First-principles data

C2MnTa (Amm2); DFT-PBEsol; mean density of states in a window of roughly ±0.2 eV centred on EF 0.555 states/eV per atom; average Fermi velocity 3.383 10⁵ m/s; spin polarization near the Fermi level -36.93 %; maximum atom-resolved spin moment 0.839 μB
pyrite iron disulphide (Pa-3); DFT-PBEsol; cell volume per atom 12.6 Å^3/atom; vs lab value: volume = 13.25 Å³/atom (diffraction)